Simulation summary

compound	space group	case	experiment	theory	remark	ω_max(Γ) [cm-1]
barium magnesium selenide BaMgSe2	R-3m, No. 166	-	-	PBE	without LO-TO splitting	227
cubic RuTe2	-	-	highest zone-centre phonon 247 cm⁻¹ (single crystal, 80 K, far-infrared reflectance peak)	PBEsol	without LO-TO splitting	237
LiC	Immm	+2% biaxial strain in the (001) plane	unstrained LiC (Immm): highest zone-centre phonon 1872 cm⁻¹ (powder, Raman at room temperature)	PBE	without LO-TO splitting	1869
Mg2AlTaO6	Fm-3m	-	-	PBEsol	without LO-TO splitting	964
AgAu2	Immm	-3% biaxial strain in the (001) plane	-	PBEsol	without LO-TO splitting	155
hcp Cd	P63/mmc, No. 194	biaxial ε_∥ = -3%, (10-10) plane	-	CHGNet 0.3.0 (machine-learned potential)	without LO-TO splitting	52
Ba2TiSnO6	Fm-3m	on the lattice of Ba2ZrSnO6	-	SevenNet-l3i5 (machine-learned potential)	without LO-TO splitting	635
wurtzite AlN	P63mc	+0.8% biaxial strain in the (11-20) plane	AlN (F-43m): highest zone-centre phonon 646 cm⁻¹ (film, infrared spectroscopic ellipsometry)	PET-OMat-S (machine-learned potential)	without LO-TO splitting	699
iron selenide FeSe	-	two-dimensional (2D) nanosheet, uniaxially strained by -2% along a shortest lattice vector	-	LDA	doubtful; without LO-TO splitting	362
TiNiCoAl intermetallic	P4mm, No. 99	-	-	MACE-MPA-0 (machine-learned potential)	without LO-TO splitting	358
FeTi2Te3Se	Cm, No. 8	-	-	PET-OMat-S (machine-learned potential)	without LO-TO splitting	271
2H-WSe2	P63/mmc	-	highest zone-centre phonon 310 cm⁻¹ (resonant Raman scattering)	GFN1-xTB (tight binding)	without LO-TO splitting	311